| Formula | Space group | System | measured | Functional | Result |
|---|---|---|---|---|---|
| wurtzite indium mononitride | - | (0001) plane strained biaxially by +1.2% | unstrained InN (hexagonal, P63mc): a = 3.54, c = 5.705 Å; unstrained InN (wurtzite, P63mc): density = 6810 kg/m³ (300 K) | PBE | unit-cell parameter a 3.626 Å; length of lattice vector c 5.739 Å; density ρ 6.548 g/cc; average nearest-neighbor distance 2.198 Å; minimum first-shell coordination distance d_min of In 2.198 Å; maximum distance from In to its first-shell neighbors 2.199 Å |
| PdNi intermetallic | R-3m | (0001) plane strained biaxially by -1% | - | MEAM (force field) | energy relative to the unstrained structure 2.957 meV atom⁻¹; ⟨σ∥⟩ (tension positive) -3.708 GPa |
| strontium zirconium trioxide (SrZrO3) | Cmcm | - | - | rigid-ion Morse (force field) | relative energy vs. the Pm-3m polymorph -18.29 meV atom⁻¹ |
| AsCaIMg | Pmm2 | - | - | r2SCAN | atomic volume 36.4 Å3/atom |
| 2H-carborundum | P63mc | -3% uniaxial deformation along [1-100], cell otherwise fixed | - | PBE | average nearest-neighbor distance 1.861 Å; minimum first-shell coordination distance d_min of Si 1.861 Å; maximum distance from Si to its first-shell neighbors 1.898 Å |
| indium sodium oxide (InNaO) | P4/mmm | - | - | PBEsol | atomic volume 16.6 Å3/atom |
| zinc-blende aluminium arsenide | - | uniaxial [111] strain of +1.5% | - | GFN1-xTB (tight binding) | energy relative to the unstrained structure 1.414 meV atom⁻¹; uniaxial stress (tension positive) 1.420 GPa |
| CoPt2NiAl4 intermetallic | I4mm | (001) plane strained biaxially by +1% | - | PBEsol | magnetization M 0.09 μB/atom |
| Al2PSb | R3m | (11-20) plane strained biaxially by -1.6% | - | PET-OMAD-S (machine-learned potential) | atomic volume 24.0 Å3/atom |
| HfO8Si2Ti | P2 | - | - | PBE0 | calculated min. direct gap 5.151 eV |
| CuPdNiGa intermetallic | F-43m | - | - | SevenNet-l3i5 (machine-learned potential) | min. optical phonon freq. at Γ (imag. as negative) 145.8 1/cm |
| NbCo2 | Fd-3m | - | volume = 12.95 Å³/atom (diffraction) | r2SCAN | atomic volume 12.4 Å3/atom |